Experiment gives C2O4Tl2 (P21/c) a volume of 15.88 Å³/atom (296 K, diffraction). Calculations on C2O4Tl2 (Pbam) with r2SCAN+rVV10 yield an atomic volume of 15 Å^3/atom.
Calculations on VAsO3 (Pnma) with r2SCAN+U yield a shear modulus μ of 84 GPa and an elastic modulus (E) of 213 GPa.
Calculations on Bi4Sb5Sn3Sr4Th8 (P3m1) with r2SCAN+rVV10 yield an atomic volume of 35 Å^3/atom.
With r2SCAN, we obtain for Ga3Ni3Sn (P-3m1) an incompressibility of 82 GPa.
Calculations on Al2Cd2O5 (Cc) with HSE06 yield a calculated lowest direct bandgap of 2.87 eV and a bandgap calculated with spin–orbit coupling (SOC) of 2.84 eV.
With r2SCAN, we obtain for the Lu2Mg3Pb3(10-10) surface (P6_3/mcm) a surface energy σ of 0.8 J m-2.
With LDA, we obtain for Ir3PtSn4 (Pmn2_1) a magnetization M of 0.0 μB per atom.
Calculations on Sb4SrTi3 (Fmmm) with r2SCAN yield a shear modulus μ of 42 GPa and an elastic modulus (E) of 103 GPa.